Ga2 O4 Pb1 [Cc], +0.75% biaxial strain in the (001) plane by LDA => volume per atom 14.7 A^3/atom [experiment: unstrained Ga2 O4 Pb1 (P1): volume 15.07 Å³/atom (diffraction)]
NiZnSn2 [P-3m1], -0.5% biaxial strain in the (11-20) plane by PBEsol => volume per atom 18.6 A^3/atom
Ge1 Ni6 Si2 [P-6], at 10 GPa by LDA => volume per atom 10.2 A^3/atom
ordered InSe<sub>0.5</sub>S<sub>0.5</sub> [R3m], at 2 GPa by PBE+D3(BJ) => volume per atom 26.0 A^3/atom